Simulation summary

compound; space group; method; volume [Å³/atom]; lab value
sodium orthosilicate (Na4SiO4); P-1; DFT-r2SCAN; 12.6; volume 12.71 Å³/atom (diffraction)
TaTi4B6; Cmmm; DFT-r2SCAN; 10.1; -
Pt3Si; C2/m; DFT-r2SCAN; 14.9; -
ZnTiHfN; Cmcm; DFT-r2SCAN; 13.7; -
MgHgTe2; I-42d; DFT-r2SCAN; 34.6; -
SnHgK2Te4; I-42m; DFT-r2SCAN; 35.2; -
Ba3As14; P21/c; SCAN; 28.7; volume 27.58 Å³/atom (diffraction)
Mn6Co5Ga; Cmmm; DFT-r2SCAN; 12.3; -
NbErN2; P63/mmc; r²SCAN+rVV10; 11.8; -
CrLiGe2O6; C2/c; r²SCAN+U; 11.2; CrLiGe2O6 (P21/c): volume 10.79 Å³/atom (295 K, diffraction)
Y4BiTe3; I4/mmm; r²SCAN+rVV10; 29.5; -
Ni2ThH6; P-62m; DFT-r2SCAN; 8.0; -
Ta4Li2O11; R-3c; DFT-r2SCAN; 12.0; -
Ta2CuS4; P3m1; r²SCAN+rVV10; 17.6; -
MnGe2Se4; Pnma; r²SCAN+rVV10; 24.8; -
Al4Co2Mn; I4/mmm; DFT-r2SCAN; 12.6; -